Computed values

When a sheet of TaSTe (R3m, no. 160) (layer number N = 1) is calculated with LDA, the mean density of states in a window of roughly ±0.2 eV centred on E<sub>F</sub> is 0.777 states/eV per atom.
When Cd substituting for Al in GaAlP2 (R3m) (1 in 7) is calculated with PBEsol, the cell parameter a is 3.841 Å, the unit-cell parameter c is 19.50 Å, the average distance from the impurity site to the 4 nearest atoms is 2.511 Å and the ΔV<sub>atom</sub>/V<sub>atom</sub> is 1.039 %.
When a sheet of WS<sub>2</sub> is calculated with HSE06@PBE, the CBM depth below vacuum is 3.5 eV.
We ran PBEsol on a neutral missing nitrogen atom (VN) (next to 1 Si) in Mg<sub>4</sub>SnSi<sub>3</sub>N<sub>8</sub> (P-4, no. 81) (32-atom supercell) and found that its net spin magnetic moment per cell is 0.999 Bohr magnetons and its max. atomic spin moment m<sub>s</sub> is 0.151 Bohr magnetons.
When V<sub>2</sub>NbN<sub>3</sub> (P-62m, no. 189) is calculated with PBEsol, the density is 6.630 g cm⁻³, the avg. NN distance r<sub>NN</sub> is 1.952 Å, the cell parameter a is 4.985 Å, the unit-cell parameter c is 5.513 Å and the average distance d<sub>avg</sub> from V to the 3 nearest atoms is 1.962 Å.
We ran r2SCAN on the (001) surface of rock-salt NbC (Fm-3m) (11.1 Å film) and found that its mean density of states in a window of roughly ±0.2 eV centred on E<sub>F</sub> is 0.342 states/eV per atom.
When HgZn<sub>2</sub>SeTe<sub>2</sub> (Imm2, no. 44) is calculated with PBEsol, the G<sub>Hill</sub> is 20.31 GPa and the E<sub>Hill</sub> is 53.78 GPa.
We ran rVV10 on Bi2Sb2STeSe4 (Cm) (remark: doubtful: it includes the strain energy of another functional's geometry) and found that its ΔE<sub>mix</sub> vs. C2/m Bi<sub>2</sub>Sb<sub>2</sub>STe<sub>5</sub> and C2/m Bi<sub>2</sub>Sb<sub>2</sub>SSe<sub>5</sub> is 1.646 meV/atom.
We ran PBEsol on In3SbAs2 (Cmc21) and found that its polycrystalline transverse sound velocity is 2.026 km/s and its Debye temperature Θ<sub>D</sub> from the average sound velocity is 216.3 K.
We ran PBEsol on a niobium atom occupying an iridium lattice site (NbIr) in IrS<sub>2</sub> (Pa-3, no. 205) (1 in every 8 substituted) and found that its energy of substitution is -1.9 eV.
We ran RPBE+D3 on beta-cristobalite SiO<sub>2</sub> (I-42d, no. 122) and found that its theoretical lowest direct band-gap energy E<sub>dir</sub> is 6.756 eV. In experiments on SiO2 (P42/mnm), the optical gap is 8.75 eV (single crystal, 290 K, optical absorption threshold).
When a manganese atom occupying a lithium lattice site (MnLi) in LiHS (Pmc2<sub>1</sub>, no. 26) (12.5% Mn substitution) is calculated with PBEsol, the cell parameter a is 6.113 Å, the b-axis length is 3.799 Å and the unit-cell parameter c is 7.577 Å.